DFT results

Within GGA-PBE, Li4AgInSn2 [R-3m, #166] (+0.75% [11-20] uniaxial strain) is found to have a unit-cell parameter a of 4.718 Å, a cell parameter along the c axis of 23.15 Å, a ρ_calc of 5.417 g/cm^3, an average nearest-neighbor distance of 2.830 Å, a shortest Ag nearest-neighbour distance of 2.833 Å and a distance from silver to the furthest atom in its first coordination sphere of 2.885 Å.
TiSiC2 [P3m1] was studied in r²SCAN, where its unit-cell parameter a equals 3.201 Å, its cell parameter along the c axis equals 21.12 Å, its ρ_calc equals 3.544 g/cm^3 and its average nearest-neighbor distance equals 1.932 Å.
ZrMoIr2Si2 [Pmc21] (at 4 GPa) was studied in r²SCAN, where its unit-cell parameter a equals 3.831 Å, its b-axis length equals 7.244 Å, its cell parameter along the c axis equals 6.406 Å, its ρ_calc equals 11.72 g/cm^3, its average nearest-neighbor distance equals 2.472 Å and its shortest Zr nearest-neighbour distance equals 2.715 Å.
In experiments on WN (hexagonal, P-6m2), the density is 15940 kg/m³. Within r²SCAN, tungsten mononitride [P63mc, #186] is found to have a unit-cell parameter a of 2.899 Å, a cell parameter along the c axis of 6.421 Å, a ρ_calc of 14.06 g/cm^3 and an average nearest-neighbor distance of 1.992 Å.
Within GGA-PBE, TaAlB4 [Pmmm, #47] is found to have a unit-cell parameter a of 3.035 Å, a b-axis length of 3.318 Å, a cell parameter along the c axis of 5.275 Å, a ρ_calc of 7.854 g/cm^3 and an average nearest-neighbor distance of 1.961 Å.
Within GGA-PBEsol, WGeSi2O8 [C2/m] (+0.5% uniaxial strain along [010]) is found to have a unit-cell parameter a of 8.706 Å, a b-axis length of 5.846 Å, a cell parameter along the c axis of 4.352 Å, a ρ_calc of 6.609 g/cm^3, an average nearest-neighbor distance of 1.826 Å and a shortest W nearest-neighbour distance of 1.963 Å.
ZnNb2Se6 [P42/mnm, #136] (at p = 4 GPa) was studied in GGA-PBE, where its unit-cell parameter a equals 6.096 Å, its cell parameter along the c axis equals 10.99 Å, its ρ_calc equals 5.898 g/cm^3, its average nearest-neighbor distance equals 2.522 Å, its shortest Zn nearest-neighbour distance equals 2.483 Å and its distance from zinc to the furthest atom in its first coordination sphere equals 2.589 Å.
Within GGA-PBE, Cs2AgSbBr6 [P4/mmm] (at 6 GPa) is found to have a unit-cell parameter a of 5.360 Å, a cell parameter along the c axis of 10.78 Å, a ρ_calc of 5.229 g/cm^3, an average nearest-neighbor distance of 2.870 Å and a Br-site bond length averaged over the 2 nearest neighbours of 2.685 Å.
As measured, Mn3Ga (tetragonal, I4/mmm) has a density of 7184 kg/m³ (300 K, from X-ray cell). Within GGA-PBEsol, Mn3Ga [Pm-3n, #223] is found to have a unit-cell parameter a of 4.479 Å, a ρ_calc of 8.666 g/cm^3, an average nearest-neighbor distance of 2.306 Å, a shortest Ga nearest-neighbour distance of 2.504 Å and a distance from gallium to the furthest atom in its first coordination sphere of 2.504 Å.
Within GGA-PBE, HfZrO4 [P-4m2] is found to have a unit-cell parameter a of 3.608 Å, a cell parameter along the c axis of 5.260 Å, a ρ_calc of 8.091 g/cm^3 and an average nearest-neighbor distance of 2.073 Å.
Na2CoMo2O8 [P-1, #2] was studied in PBE+U, where its unit-cell parameter a equals 5.103 Å, its b-axis length equals 6.045 Å and its cell parameter along the c axis equals 6.526 Å.
LiFe2Al3O8 [R3m] was studied in PBE+U, where its unit-cell parameter a equals 5.764 Å and its cell parameter along the c axis equals 14.38 Å.
Ni2Cu3 [C2/m] (+2% biaxial strain in the (001) plane) was studied in GGA-PBE, where its unit-cell parameter a equals 8.126 Å, its b-axis length equals 3.667 Å, its cell parameter along the c axis equals 5.711 Å, its ρ_calc equals 8.737 g/cm^3, its average nearest-neighbor distance equals 2.499 Å and its shortest Cu nearest-neighbour distance equals 2.496 Å.
Experimentally, Ga (Cmce) has a = 4.521, b = 7.662, c = 4.527 Å (293 K, on the paper's own axes) and a density of 5.91 g/cm³ (complex, 298 K). Within GGA-PBEsol, Ga [Cmce] is found to have a unit-cell parameter a of 4.498 Å, a cell parameter along the c axis of 4.511 Å, a ρ_calc of 5.970 g/cm^3, an average nearest-neighbor distance of 2.495 Å, a shortest Ga nearest-neighbour distance of 2.495 Å and a distance from gallium to the furthest atom in its first coordination sphere of 2.772 Å.
Mn3Sn [P63/mmc, #194] (-1% (0001) biaxial strain) was studied in GGA-PBEsol, where its unit-cell parameter a equals 5.314 Å, its cell parameter along the c axis equals 4.272 Å, its ρ_calc equals 9.014 g/cm^3, its average nearest-neighbor distance equals 2.480 Å, its shortest Mn nearest-neighbour distance equals 2.420 Å and its distance from manganese to the furthest atom in its first coordination sphere equals 2.893 Å.
Within GGA-PBEsol, Sc2PbSnO6 [Pmm2, #25] is found to have a unit-cell parameter a of 3.521 Å, a b-axis length of 7.515 Å, a cell parameter along the c axis of 5.953 Å, a ρ_calc of 5.395 g/cm^3 and an average nearest-neighbor distance of 2.063 Å.